orthorhombic MnCuTeO5F in Pna2_1 / HSE06 hybrid DFT / mean atomic volume: 11.2 Å3/atom
tetragonal Al5Co2Cu6Se12 in P-4m2 / GGA-PBEsol / mean atomic volume: 20.2 Å3/atom
monoclinic Zn2Ag2O5 in C2 / r2SCAN meta-GGA / mean atomic volume: 13.7 Å3/atom
monoclinic SiS3 in C2 / r²SCAN+rVV10 / mean atomic volume: 26.5 Å3/atom
orthorhombic BeFe2 in Cmcm / GGA-PBEsol / mean atomic volume: 9.7 Å3/atom
C14 Os2Ce in P6_3/mmc / r2SCAN meta-GGA / mean atomic volume: 18.2 Å3/atom
tetragonal TaMn2Ba4SbO11F in I4_1md / r2SCAN meta-GGA / mean atomic volume: 13.8 Å3/atom
monoclinic As16O41 in C2 / r2SCAN meta-GGA / mean atomic volume: 12.3 Å3/atom
monoclinic TiSiOF6 in P2_1 / r²SCAN+rVV10 / mean atomic volume: 13.0 Å3/atom
orthorhombic HfO7N2 in Pbcn / r²SCAN+rVV10 / mean atomic volume: 11.8 Å3/atom
Ta2NbN5 in Cmcm / r2SCAN meta-GGA / mean atomic volume: 12.8 Å3/atom
ScAs3Se6 in C2/m / r²SCAN+rVV10 / mean atomic volume: 24.5 Å3/atom
Ni3SiO5 in P21/m / r²SCAN+U / mean atomic volume: 9.5 Å3/atom
monoclinic HfMn3SrN5 in C2/c / r2SCAN meta-GGA / mean atomic volume: 12.6 Å3/atom
Sc3O5 in P1 / r2SCAN meta-GGA / mean atomic volume: 12.1 Å3/atom
monoclinic TiZrZn2Te6 in Pm, ISPIN = 1 / r²SCAN+rVV10 / mean atomic volume: 29.7 Å3/atom
orthorhombic Al2ZnNaN3 in Pbca / r2SCAN meta-GGA / mean atomic volume: 11.5 Å3/atom
CuAl2O4 in Imma / r²SCAN+U / mean atomic volume: 9.4 Å3/atom; vs experiment: CuAl2O4 (Fd-3m): volume 9.40 Å³/atom (diffraction)
tetragonal CrV3Zr4As4 in P4/mmm / r2SCAN meta-GGA / mean atomic volume: 16.9 Å3/atom
monoclinic Ga4Si in P2/c / r2SCAN meta-GGA / mean atomic volume: 19.6 Å3/atom
tetragonal Mo2WN3 in P4/mmm / r2SCAN meta-GGA / mean atomic volume: 11.4 Å3/atom
SrAgAl in P-6m2 / r2SCAN meta-GGA / mean atomic volume: 26.8 Å3/atom
AgPt2S3 in R-3m / r2SCAN meta-GGA / mean atomic volume: 19.2 Å3/atom
triclinic MoSi3 in P-1 / r2SCAN meta-GGA / mean atomic volume: 15.1 Å3/atom